W8NbMo [P-1] by r2SCAN+SOC => V/N 16.1 Å³ per atom
rock-salt SrO [Fm-3m] by PBEsol => V/N 16.8 Å³ per atom [measured: volume = 17.01 Å³/atom (diffraction)]
yttrium carbide (Y3C2) [#166] by rVV10 => V/N 21.4 Å³ per atom
aluminum gallium telluride (AlGa3Te6) [#1] by r2SCAN => V/N 32.4 Å³ per atom
Pb2Mg2SeSTe2 [#6] by PBEsol => V/N 26.3 Å³ per atom
PtCu2Ga [P4/mmm] by PBEsol => V/N 13.0 Å³ per atom
intermetallic HfZrAg10 [#139] by PET-OMAD-S (machine-learned potential) => V/N 17.4 Å³ per atom
yttrium hafnium zirconium antimonide (Y4Hf3ZrSb4) [#12] by PBEsol => V/N 24.2 Å³ per atom